Nb2CrN3 [#187] was studied in SevenNet-l3i5 (machine-learned potential), where its ΔH_f equals -0.72 eV/atom. A 2D sheet of ZrS2 (-1.5% biaxial strain in its plane) was studied in GFN1-xTB (tight binding), where its frequency of the lowest Γ-point optical mode (negative values denote imaginary frequencies) equals 142.7 cm⁻¹. Within DFT-r2SCAN, luberoite (Pt5Se4) (-4.5% biaxial strain in the (001) plane) is found to have a cell volume per atom of 17.9 Å3/atom. As measured, unstrained Pt5Se4 (P21/c) has a volume of 18.35 Å³/atom (diffraction). Within HSE06@PBE, Zn6Te5Se [#157] is found to have a calculated band-gap energy of 1.94 eV. Within DFT-PBE, L12 Pd3Au [Pm-3m] (+2% biaxial strain in the (110) plane) (remark: doubtful) is found to have an average Fermi velocity of 2.465 10⁵ m/s. Within BLYP, AlBN2 [#156] (-1.2% uniaxial strain along [0001]) is found to have an average high-frequency dielectric constant of 4.674, a zero-frequency electronic refractive index (directional average) of 2.162 and a birefringence Δn (n_e − n_o) of -0.025. LaScS3 [#62] (-0.75% biaxial strain in the (010) plane) was studied in DFT-PBEsol, where its length of lattice vector a equals 7.105 Å, its unit-cell edge length b equals 9.571 Å, its c equals 6.409 Å, its theoretical density equals 4.268 g cm⁻³, its average nearest-neighbour interatomic distance equals 2.582 Å and its shortest La–X distance (X in the first shell) equals 2.833 Å. Within DFT-PBE, HfTa2Nb4N7 [#8] is found to have a length of lattice vector a of 10.37 Å, a unit-cell edge length b of 3.104 Å, a c of 9.585 Å, a theoretical density of 10.93 g cm⁻³, an average nearest-neighbour interatomic distance of 2.184 Å and a lattice parameter β (conventional cell) of 95.70 degrees. AuGaSbCl [R3m] (at 1.5 GPa) was studied in DFT-PBE, where its density of states N(E) averaged over approximately E_F ± 0.2 eV equals 0.512 states/eV per atom and its average Fermi velocity equals 5.324 10⁵ m/s. Li2TiWF12 [#166] was studied in PBE+D3(BJ), where its length of lattice vector a equals 5.732 Å, its c equals 26.83 Å, its theoretical density equals 3.091 g cm⁻³, its average nearest-neighbour interatomic distance equals 1.837 Å, its shortest F–X distance (X in the first shell) equals 1.807 Å and its distance from F to its farthest first-shell neighbor equals 1.885 Å. IrNi2Si6 [#139] (at 4.5 GPa) was studied in DFT-PBEsol, where its cell volume per atom equals 13.4 Å3/atom. Ta2O5 [#59] (-1.5% uniaxial strain along [001]) was studied in GLLB-SC, where its hole conductivity effective mass (directional harmonic mean) equals 2.191 m_e.